First-principles data

HSE06@PBE run on Ga2S2Te in I41md finished: calculated band gap Eg = 2.86 eV
PET-MAD-S 1.6 (machine-learned potential) run on orthorhombic Ga3Al3P4Sb2 in #25, tellurium replacing antimony (Te_{Sb}) (next to 4 Ga), 1 of 4 replaced finished: substitution energy E_sub = -0.17 eV
PBE+D3(BJ) run on α-TiCl3, 2D form, 2L finished: average nearest-neighbor distance ⟨dNN⟩ = 2.413 Å, thickness excluding van der Waals radii = 8.713 Å, average layer-to-layer distance = 5.896 Å
GGA-PBEsol run on monoclinic FeCo2Ni2Pd3 in #6 finished: average volume per atom = 12.2 Å3/atom
LDA run on orthorhombic Sc2ZrAs2Se2 in #47, neutral selenium vacancy defect (v_{Se}) (next to 2 Sc and 2 Zr), 28 atoms per supercell finished: electronic DOS in a window of about ±0.4 eV centered on the Fermi energy = 0.337 states/eV per atom
LAK run on In2Sb2Te3Se3, 2D form (remark: doubtful) finished: electron affinity (EA) = 4.69 eV
rev-vdW-DF2 run on WTaS4 in P-6m2, neutral Ta vacancy, 24-atom cell finished: electronic DOS in a window of about ±0.4 eV centered on the Fermi energy = 0.285 states/eV per atom
LAK run on L12 TiZn3 in #221 finished: calculated band gap Eg = 0.00 eV
PET-OMat-S (machine-learned potential) run on tetragonal Ir2NiSi6 in #139 finished: formation energy per atom = -0.46 eV per atom
PBE0@PBE run on Ga2AlP2As in Cm, (010) surface, 7.8 Å film finished: VBM depth below vacuum = 6.16 eV
optB88-vdW run on cubic Ru (311) in #225, thickness t = 6.9 Å finished: electronic DOS in a window of about ±0.2 eV centered on the Fermi energy = 1.553 states/eV per atom
GGA-PBEsol run on cubic MgLuYAl (110) in #216, thickness t = 10.2 Å finished: surface formation energy = 1.22 J m-2
PBEsol+D3 run on triclinic SbI3Cl3F5 in #1 finished: calculated band gap Eg = 1.39 eV
PBE+D3(BJ) run on monoclinic AgInCl4 in #12 finished: average electron effective mass = 0.48 m0
GGA-PBEsol run on neighborite (NaMgF3), (100)-oriented surface, thickness t = 11.0 Å finished: electron affinity (EA) = 2.18 eV
r2SCAN+D3(BJ) run on trigonal NbMoSSe3 in #156, tantalum replacing niobium (Ta_{Nb}) (next to 3 S and 3 Se), doped with 25% tantalum finished: electronic DOS in a window of about ±0.4 eV centered on the Fermi energy = 0.352 states/eV per atom
SevenNet-0 (machine-learned potential) run on HfMoWTiO8 in Pm (remark: doubtful: it relaxed to a cell whose proportions differ from the given one's by over 8%) finished: average volume per atom = 12.2 Å3/atom
LDA run on BiSbSeTe2, neutral Te vacancy (next to 2 Bi and 1 Sb) in a sheet, 20-atom cell (remark: doubtful) finished: electron affinity (EA) = 4.54 eV
GGA-PBEsol run on monoclinic InGa3As3Sb in #8 finished: lowest optical-branch frequency at the BZ center (negative for an imaginary mode) = 45.39 cm⁻¹
GGA-PBE run on defect chalcopyrite HgGa2Se4 in I-4 finished: unit-cell parameter a = 5.883 Å, cell length c = 11.03 Å; vs measured: a = 5.693, c = 10.826 Å (X-ray diffraction)
PET-MAD-S 1.6+D3(BJ) (machine-learned potential) run on chalcopyrite CdSiAs2 in I-42d finished: formation energy per atom = -0.19 eV per atom; vs measured: formation enthalpy = -74.5 kJ/mol
LDA run on monoclinic ordered Al0.5Ga0.5Cl3 in #5 finished: hole effective mass mh* harmonically averaged over directions = 1.418 m0, mixing energy relative to AlCl3 and GaCl3 in the C2/m structure = 0.491 meV atom⁻¹
r2SCAN+rVV10 run on δ-Al3Ni2, gallium replacing aluminum (Ga_{Al}) (11-fold site), 1 of 18 replaced finished: electronic DOS in a window of about ±0.4 eV centered on the Fermi energy = 0.275 states/eV per atom
LDA run on Al2GaSe2S, sheet finished: electron affinity (EA) = 3.89 eV
GGA-PBEsol run on monoclinic HfO2 in P21/c, Nb substituting for Hf, 25% Nb finished: calculated max. energy gap near EF = 2.898 eV, calculated E_gap (HOMO-LUMO) = 0.052 eV; vs measured: undoped HfO2 (monoclinic, P21/c): band gap = 6.0 eV (approximate)
GGA-PBEsol run on rhombohedral Mg2TiGeO6 in #146, neutral germanium interstitial (Ge_{i}), 40-atom cell, chemical potentials of the pure elements finished: energy of formation = 5.11 eV
GGA-PBEsol run on orthorhombic Ti3MoN2 (100) in #44, thickness t = 8.3 Å finished: vacuum work function = 3.62 eV
LDA run on trigonal PbTiCl3I3 in #143, 2D form, number of layers: 1 finished: cleavage energy = 0.15 J m-2
MS2 run on YCu in Pm-3m finished: average volume per atom = 20.5 Å3/atom
GGA-PBEsol run on hexagonal PdNiSi in #189 finished: average volume per atom = 12.3 Å3/atom
PET-OMat-S (machine-learned potential) run on orthorhombic Pt10Tl2AsP in #47 finished: average volume per atom = 16.8 Å3/atom
GGA-PBE run on orthorhombic NbW2Mo3 (010) in #38, thickness t = 4.5 Å finished: average nearest-neighbor distance ⟨dNN⟩ = 2.610 Å, slab thickness between the outermost nuclei = 2.547 Å, minimum interatomic distance = 2.561 Å